Crystal  Space group  System  Method  Remark  Result  lab value
NbLi8Se6  R-3  -  DFT-r2SCAN  -  bulk modulus 41 GPa  -
FeNiSi  Pnma  (100) surface  DFT-r2SCAN  -  surface energy 2.25 J/m²  -
(1 1 1) Rb2FrAs surface  Fm-3m  -  DFT-r2SCAN  may be polar  surface energy 0.24 J/m²  -
ZnCu2O4  Fd-3m  -  DFT-HSE06  -  computed band gap 1.61 eV  -
Cu5Co3Ca  P2/m  -  DFT-r2SCAN  -  computed band gap 0.00 eV  -
Tc2Re2Al6La6Sr9O35  C2/m  -  DFT-HSE06  -  computed band gap 2.39 eV  -
SnCr2BaS5  P-1  -  DFT-r2SCAN  -  volume 24.6 Å³ per atom  -
TaOI2Br  Cm  -  DFT-HSE06  -  computed least direct gap 2.00 eV  -
CaFeSnP3O12  R3c  -  r2SCAN+U  -  magnetic moment 0.00 μB per atom  -
(1 1 0) AlGaS3 surface  Cc  -  DFT-r2SCAN  may be polar  surface energy 0.53 J/m²  -
NiBiO3  P-1  -  r2SCAN+U+rVV10  -  formation energy -1.20 eV per atom  -
Cu7In6TiO14  R-3  -  DFT-r2SCAN  -  bulk modulus 141 GPa  -
Ba3YN3  P63/mmc  -  DFT-r2SCAN  the magnetic order is undecided  magnetic moment 0.00 μB per atom  -
BaSbF5  Pbcm  -  G0W0 with the Bethe-Salpeter equation (from r2SCAN)  estimated for the indirect exciton, with the direct one at 7.00 eV  computed optical gap by G0W0 and the Bethe-Salpeter equation 6.76 eV  -
(0 1 0) CoFeMn surface  Cmcm  -  DFT-r2SCAN  -  work function 3.67 eV  -
V2O5  P1  spin polarization neglected  r2SCAN+rVV10  -  computed least direct gap 1.66 eV  V2O5 (Pmmn): smallest direct gap 2.3 eV (powder, diffuse reflectance)
ScMgN  P3m1  -  DFT-r2SCAN  -  magnetic moment 0.00 μB per atom  -
VNbO4F2  P3_221  -  r2SCAN+rVV10  -  magnetic moment 0.00 μB per atom  -
FePO4  Pbca  -  r2SCAN+U  -  formation energy -2.17 eV per atom  FePO4 (heterosite, Pnma): formation enthalpy -299.6 kcal/mol
Mg3Si2S6  P-31c  -  r2SCAN+rVV10  -  formation energy -1.25 eV per atom  -
GeAs2Se5  P2  -  r2SCAN+rVV10  -  formation energy -0.14 eV per atom  -
(0001) AlMn3Ti2 surface  P6_3/mmc  -  DFT-r2SCAN  -  work function 3.75 eV  -
RuTiO4  P2_1/c  -  r2SCAN+U  -  formation energy -2.26 eV per atom  -
LiBO2  I-42d  -  diffusion Monte Carlo on cohesion (with LDA's fixed nodes)  -  cohesive energy by diffusion Monte Carlo 5.93 eV per atom  -
GaS2  Aea2  -  r2SCAN+rVV10  -  volume 22.1 Å³ per atom  -
Zr9C  Cmmm  -  DFT-r2SCAN  -  formation energy -0.18 eV per atom  -
(10-12) AlMn2C surface  P6_3/mmc  -  DFT-r2SCAN  -  surface energy 1.86 J/m²  -
Ge2C  P4_2/ncm  -  DFT-r2SCAN  -  volume 15.8 Å³ per atom  -
Ga3LuO6  Pbca  -  DFT-r2SCAN  -  volume 11.8 Å³ per atom  -
V2SiO4  Fddd  -  DFT-r2SCAN  -  formation energy -2.45 eV per atom  -
hexagonal Ce2O3  -  -  r2SCAN+U  -  density 6.87 g/cm³; energy above competing phases 24 meV/atom  density 6.86 g/cm³ (hexagonal, 298 K)
Nb2TaHfS2  P4mm  -  MS2  -  density 9.57 g/cm³; states at Fermi level 0.55 per eV per atom  -